Computed values

RbSc13Hf6S32 (space group P2/m, no. 10) by r2SCAN+rVV10 => theoretical smallest direct band-gap energy E_g,dir 1.15 eV
Pt19Ag6Au5B4 (space group Pm, no. 6) by DFT (r2SCAN) => volume 15.1 A^3/atom
ordered Na0.25Li0.75MgSbO4 (space group C2, no. 5) by DFT (r2SCAN) => theoretical density 4.52 g/cm³, formation energy with respect to competing phases 18 meV per atom, cohesive energy 4.60 eV per atom
MoB2O6 (space group P-1, no. 2) by DFT (r2SCAN) => total magnetic moment per atom 0.00 μ_B/atom
Ti7V2TlSnC8 (space group P3m1) by DFT (r2SCAN) => total magnetic moment per atom 0.00 μ_B/atom
Sc2Zr2C3Cl2 (space group P-3m1, no. 164) by r2SCAN+rVV10 => formation energy -1.49 eV per atom
Rb4ZnTe5 (space group C2/c, no. 15) by r2SCAN+rVV10 => formation energy -0.92 eV per atom
Tb2FeSi2 (space group C2/m, no. 12) by DFT (r2SCAN) => volume 19.6 A^3/atom [experimental value: volume = 19.24 Å³/atom (diffraction)]
HfAl2Si(001) slab (space group I4/mmm, no. 139) by DFT (r2SCAN) => specific surface energy 1.45 J/m²
Mg2IrGa (space group P6_3/mmc, no. 194) by DFT (r2SCAN) => mean formation energy of a set of vacancies 1.25 eV
Pd5Hg (space group C2/m, no. 12) by DFT (LDA) => volume 14.9 A^3/atom
ZnMoTeO6 (space group P2_12_12, no. 18) by hybrid DFT (HSE06) => theoretical bandgap energy 4.22 eV